First-principles data

DFT-r2SCAN gives a neutral Se monovacancy in trigonal CdS₃SeZn₃ (#156) (supercell size: 32 atoms) a mean outward NN displacement Δr around the defect of -0.257 Å and a maximum atomic displacement in the host lattice of 0.547 Å.

In the lab, undoped CsCdBr3 (P63/mmc) shows an optical gap of 4.1 eV (experimental value quoted from earlier work). PBE0-1/3 gives neutral interstitial Cd in CsNiCl3-type cesium cadmium tribromide (supercell size: 30 atoms) a computed largest energy gap near the Fermi level of 4.112 eV and a computed highest occupied to lowest unoccupied eigenvalue gap of 4.112 eV.

DFT-r2SCAN gives trigonal CrInO₈ScW (#156) (remark: doubtful) an electron band mass of 2.40 m_0.

PBE0 predicts that monoclinic K₄Pt₂Se₃Te (#8) has a computed band gap of 2.56 eV.